formula & space group & system & method & remark & result & experiment \\
\hline
ZnNaAsO$_4$ & I$\bar{4}$, no. 82 & - & mBEEF & doubtful & hole mass (harmonic mean over directions) 3.156 m_e & - \\
Zn$_3$IrHf$_4$ & Pmmm, no. 47 & neutral Hf-site vacancy (VHf) (next to 8 Zn), 32-atom supercell, elemental reference states & r2SCAN+SOC & doubtful: it includes the strain energy of another functional's geometry & defect formation energy 1.33 eV & - \\
PtCo$_2$Te$_6$(10$\bar{1}$0) surface & P$\bar{3}$1m, no. 162 & d$_{slab}$ = 11.6 Å & HISS & - & work function 5.13 eV & - \\
Al$_4$InCuO$_8$ & F$\bar{4}$3m, no. 216 & neutral Al-on-In antisite defect (AlIn), 56-atom supercell & DFT-HSE06 & doubtful & calculated widest gap near the Fermi level 1.595 eV & - \\
La2PdNiCu & P21/m & (010) surface, 6.2 Å film & DFT-PBEsol & - & surface energy 1.18 J/m2 & - \\
delafossite CuScO$_2$ & R$\bar{3}$m, no. 166 & substitutional Gd on the Sc site (GdSc), sublattice concentration 1/7 & HISS & doubtful: the k-points may have missed a band edge, or a crossing of bands & calculated widest gap near the Fermi level 4.280 eV; calculated gap between filled and empty levels 4.280 eV & undoped CuScO2 (3-layer polytype, R-3m): optical gap 3.88 eV (powder, UV-vis absorption spectra) \\
CsRbTe3 & Cmc21 & - & DFT-HSE06 & - & volume 45.0 Å³/atom & - \\
SrCrMn2F8 & Cmmm & (100) surface, 10.5 Å film & AM05 & not the ground state; doubtful: it includes the strain energy of another functional's geometry & surface energy 0.39 J/m2 & - \\
Ba5Bi3 & P63/mcm & K substituting for Ba (14-fold site), 1 in 20 & PET-OMAD-S (machine-learned potential) & - & substitution energy 0.14 eV & - \\
Zn$_5$MgO$_6$ & Pm, no. 6 & neutral Zn-site vacancy (VZn) (site 2 of 5), 24-atom supercell & DFT-r2SCAN & - & mean outward shift of the defect site's first shell of neighbours 0.171 Å; largest shift of a host atom 0.188 Å & - \\
AlPdSr$_2$(11$\bar{2}$0) surface & R3m, no. 160 & d$_{slab}$ = 17.4 Å & DFT-PBEsol & - & calculated band gap 0.00 eV & - \\
SnTiBa$_2$O$_6$ & Pmm2, no. 25 & substitutional H on the O site (HO) (site 2 of 5), H doping level: 4.17% & TASK & doubtful: the moment doesn't fit the electron count, so bands are partly filled on this k-mesh & net spin moment of the cell 0.703 μB; largest spin moment on one atom 0.259 μB & - \\
Ag$_5$Y$_2$Mg & I4/mmm, no. 139 & substitutional La on the Y site (LaY), sublattice concentration 1/8 & DFT-r2SCAN & - & substitution energy 0.35 eV & - \\
ZrAuIn & - & (10-10) film, about 12 Å thick (on the ordered crystal's own axes), with Ag for the outermost Au & rMS-RPBEl & - & work function 3.70 eV & - \\
InAlO3 & Cmc21 & - & TASK & - & onset of strong absorption (10 per μm) 5.698 eV; reflectance at 589 nm 6.626 %; refractive index at 589 nm 1.693; extinction coefficient at 589 nm 0.000; refractive index at 193 nm 1.898; extinction coefficient at 193 nm 0.257 & - \\
Mg2Hg3Zn2Te7 & P1 & Al substituting for Zn (site 1 of 2), 1 in 4 & r2SCAN+D3(BJ)-ATM & - & substitution energy 0.87 eV & - \\
ordered Sn$_{0.4}$Ge$_{0.6}$Se$_{0.8}$Te$_{0.2}$ & Cm, no. 8 & neutral Se-on-Sn antisite defect (SeSn) (next to 4 Se and 2 Te), 30-atom supercell & DFT-HSE06 & - & calculated gap between filled and empty levels 0.136 eV & - \\
Pd$_2$Ni$_3$Ir & Amm2, no. 38 & - & DFT-PBEsol & - & density of states within about 0.4 eV of the Fermi level 1.625 states/eV per atom; spin polarisation near the Fermi level -40.20 %; largest spin moment on one atom 0.828 μB; energy of mixing from IrNi5 and IrPd5 in the Amm2 structure 63.29 meV/atom & - \\
Ni$_3$Co$_2$ & I4/mmm, no. 139 & - & DFT-r2SCAN & - & longitudinal speed of sound in a polycrystal 6.136 km/s; transverse speed of sound in a polycrystal 3.188 km/s; elastic Debye temperature 483.7 K & - \\
AgPd$_3$Ca$_2$ & R$\bar{3}$m, no. 166 & neutral Ag-site vacancy (VAg), 24-atom supercell & LAK & - & density of states within about 0.4 eV of the Fermi level 0.413 states/eV per atom & - \\
IrLu$_6$O$_{12}$ & R$\bar{3}$, no. 148 & - & DFT-HSE06 & - & net moment 0.16 μB/atom & - \\
Pb$_2$IrLiO$_6$ & R3, no. 146 & substitutional In on the Pb site (InPb) (site 2 of 2), sublattice concentration 1/8 & DFT-r2SCAN & - & lattice constant a 5.556 Å; lattice constant c 13.91 Å; mean distance from the doped site to its 6 nearest neighbours 2.239 Å; change in volume per atom -1.335 % & - \\
Ru$_3$Ti$_2$Sb$_2$ & R3m, no. 160 & neutral Ti-site vacancy (VTi) (7-fold site), 28-atom supercell & DFT-HSE06 & - & calculated widest gap near the Fermi level 0.702 eV; calculated gap between filled and empty levels 0.000 eV & - \\
NiRh$_2$Ge & Fm$\bar{3}$m, no. 225 & - & vdW-DF-C09 & - & net moment 0.24 μB/atom & saturation moment per atom 0.1425 μB (4.2 K, magnetization) \\
ZnRhSr(110) surface & Pnma, no. 62 & d$_{slab}$ = 7.7 Å & DFT-HSE06 & doubtful: it includes the strain energy of another functional's geometry & surface energy 0.88 J/m2 & - \\
Al$_3$Ga$_4$Ba & P4/mmm, no. 123 & - & PET-OMAD-S (machine-learned potential) & - & shear modulus (Hill average) 27.61 GPa; Young's modulus (Hill average) 71.13 GPa; elastic constant C11 86.67 GPa; elastic constant C12 40.83 GPa; elastic constant C13 34.51 GPa; elastic constant C33 111.8 GPa & - \\
GaAl$_3$P$_3$Bi & R3m, no. 160 & - & PET-OMAD-S (machine-learned potential) & - & volume 22.8 Å³/atom & - \\
Ni$_2$Ti$_2$HfSi$_3$ & Pm, no. 6 & substitutional Mn on the Ni site (MnNi) (5-fold site), sublattice concentration 1/8 & DFT-r2SCAN & - & lattice constant a 4.676 Å; lattice constant b 3.779 Å; lattice constant c 6.551 Å; mean distance from the doped site to its 5 nearest neighbours 2.358 Å; change in volume per atom -0.768 % & - \\
ordered W$_{0.4}$Mo$_{0.6}$S$_{1.8}$Se$_{0.2}$ & Cm, no. 8 & - & r2SCAN+D3(BJ) & - & lattice constant a 12.56 Å; lattice constant b 3.183 Å; lattice constant c 14.30 Å; density 6.232 g/cm³; mean distance to the nearest neighbour 2.407 Å; β of the conventional cell 107.5 ° & - \\
FeCrSi & F$\bar{4}$3m, no. 216 & - & TM & - & volume 12.4 Å³/atom & - \\
Ni5Ge & C2/m & - & HISS & - & calculated band gap 0.00 eV & - \\
Li2ZrF6 & P-31m & (10-10) surface, 12.9 Å film & DFT-HSE06 & - & electron affinity 1.37 eV & - \\